Q: What does PBE give for hexagonal RbMnBr₃ (P6₃/mmc, no. 194)?
A: The a is 7.634 Å, the c-axis lattice parameter is 6.554 Å, the ρ is 3.817 g/cm3, the mean nearest-neighbour distance is 2.920 Å and the shortest interatomic distance is 2.696 Å.
Experiment gives it a = 7.56, c = 6.35 Å (diffraction) and a density of 4 g/cm³ (CsNiCl3 type, X-ray diffraction).

Task: estimate the LDA result for gold replacing palladium in monoclinic PdAs₂ (C2/c, no. 15) (1 in every 18 substituted).
Answer: a 6.937 Å, lattice parameter b 6.178 Å, c-axis lattice parameter 6.163 Å, mean distance between the dopant and its 4 nearest neighbours 2.478 Å and atomic volume change ΔΩ/Ω_0 0.373 %

Q: What does PBEsol give for tetragonal SnSi₃ (P4̄m2, no. 115)?
A: The a is 4.027 Å and the c-axis lattice parameter is 5.731 Å.

Q: What does PBEsol give for ScInAl2N4 (P2/m)?
A: The a is 5.247 Å, the lattice parameter b is 3.058 Å and the c-axis lattice parameter is 5.324 Å.

Q: What does PBE give for AlB2-type ScB2 (P6/mmm)?
A: The a is 3.144 Å, the c-axis lattice parameter is 3.528 Å, the ρ is 3.660 g/cm3, the mean nearest-neighbour distance is 2.054 Å and the mean Sc–neighbor distance (12 nearest neighbors) is 2.531 Å.
Experiment gives it a = 3.146, c = 3.518 Å (hexagonal) and a density of 3.667 g/cm³ (X-ray density).

Task: estimate the PBE+D3(BJ) result for rhombohedral Ti₂N₂ClBr (R3m, no. 160).
Answer: a 3.397 Å and c-axis lattice parameter 27.56 Å

Q: What does LDA give for a (110) surface slab of InSb (~9 Å thick)?
A: The a is 4.568 Å, the lattice parameter b is 6.461 Å, the mean nearest-neighbour distance is 2.788 Å and the vertical distance between the top and bottom atoms is 7.480 Å.

Task: estimate the PBEsol result for trigonal SnGe (P3m1, no. 156).
Answer: a 4.316 Å, c-axis lattice parameter 10.67 Å, ρ 5.538 g/cm3, mean nearest-neighbour distance 2.594 Å and d_min (non-H atoms only) 2.471 Å

Task: estimate the PBE+D3(BJ) result for Sb substituting for Mo in TaMoS3Se (P3m1) (1 in 4).
Answer: a 3.340 Å, c-axis lattice parameter 12.07 Å, mean distance between the dopant and its 6 nearest neighbours 2.578 Å and atomic volume change ΔΩ/Ω_0 4.061 %

Q: What does r2SCAN give for TiAl3 (C2/m)?
A: The a is 9.542 Å, the lattice parameter b is 2.850 Å and the c-axis lattice parameter is 9.605 Å.

Task: estimate the PBE result for tetragonal GeSiO₄ (I4̄, no. 82).
Answer: a 5.047 Å and c-axis lattice parameter 7.506 Å

Task: estimate the PBE result for orthorhombic MoRuAl₄ (Cmmm, no. 65).
Answer: a 4.553 Å, lattice parameter b 8.526 Å and c-axis lattice parameter 4.559 Å

Q: What does PBEsol give for Ga substituting for Si in α-cristobalite SiO2 (P41212) (1 in 8)?
A: The a is 5.136 Å, the c-axis lattice parameter is 7.078 Å, the mean distance between the dopant and its 4 nearest neighbours is 1.816 Å and the atomic volume change ΔΩ/Ω_0 is 4.312 %.

Q: What does PBEsol give for Ge substituting for Al in α-NaAlO2 (R-3m) (1 in 16)?
A: The a is 2.891 Å, the c-axis lattice parameter is 15.94 Å, the mean distance between the dopant and its 6 nearest neighbours is 2.059 Å and the atomic volume change ΔΩ/Ω_0 is 1.512 %.

Q: What does rVV10 give for triclinic TlGa₃Ge₄Te₄ (P1, no. 1)?
A: The a is 4.210 Å, the lattice parameter b is 7.285 Å and the c-axis lattice parameter is 12.08 Å.

Q: What does PBE+D3(BJ) give for trigonal Hf₃S₅Se (P3m1, no. 156)?
A: The a is 3.623 Å and the c-axis lattice parameter is 17.42 Å.

Task: estimate the r2SCAN+D3(BJ) result for Cl substituting for S in Mo2SSe3 (P3m1) (1 in 4).
Answer: a 3.280 Å, c-axis lattice parameter 12.84 Å, mean distance between the dopant and its 3 nearest neighbours 2.528 Å and atomic volume change ΔΩ/Ω_0 0.668 %

Task: estimate the r2SCAN result for beta-Ga₂O₃ (C2/m, no. 12).
Answer: a 12.26 Å, lattice parameter b 3.039 Å and c-axis lattice parameter 5.808 Å
As measured, it has a = 4.982, c = 13.433 Å (298 K, on the paper's own axes).

Task: estimate the PBEsol result for bcc Tl.
Answer: a 3.856 Å, ρ 11.83 g/cm3, mean nearest-neighbour distance 3.340 Å and mean Tl–neighbor distance (8 nearest neighbors) 3.340 Å
Experiment gives it a = 3.882 Å (β, bcc, phase stable above 230 C) and a density of 11.75 g/cm³ (β, bcc, high-temperature phase, actual measurement temperature unclear).

Task: estimate the r2SCAN result for cadmium replacing bismuth in rhombohedral ScBiAl₂O₆ (R3, no. 146) (1 in every 4 substituted).
Answer: a 5.207 Å, c-axis lattice parameter 13.13 Å, mean distance between the dopant and its 6 nearest neighbours 2.375 Å and atomic volume change ΔΩ/Ω_0 -1.214 %

Q: What does r2SCAN give for orthorhombic OsB₂ (Pmmn, no. 59)?
A: The a is 2.880 Å, the lattice parameter b is 4.692 Å and the c-axis lattice parameter is 4.082 Å.
In experiments on OsB2 (Pmmn), a = 4.673, b = 2.87, c = 4.079 Å (orthorhombic OsB2 type, single crystal, 100 K, Pmmn setting, single-crystal XRD, on the paper's own axes).

Task: estimate the PBE result for alpha-BiB3O6 (C2).
Answer: a 6.884 Å, lattice parameter b 5.579 Å and c-axis lattice parameter 6.697 Å
Experimentally, BiB3O6 (C2) has a = 7.12, b = 4.995, c = 6.508 Å (four-circle X-ray diffraction, on the paper's own axes).

Task: estimate the PBE result for monoclinic Ni₂GeSi (P2₁/m, no. 11).
Answer: a 5.296 Å, lattice parameter b 3.403 Å, c-axis lattice parameter 5.764 Å, ρ 6.973 g/cm3, mean nearest-neighbour distance 2.317 Å and β (conventional cell) 90.04 deg

Task: estimate the PBE result for carbon replacing nitrogen (next to 1 In, 2 Sc and 3 Y) in tetragonal Y₂ScInN₄ (I4̄m2, no. 119) (1 in every 16 substituted).
Answer: a 4.812 Å, c-axis lattice parameter 9.453 Å, mean distance between the dopant and its 6 nearest neighbours 2.403 Å and atomic volume change ΔΩ/Ω_0 0.679 %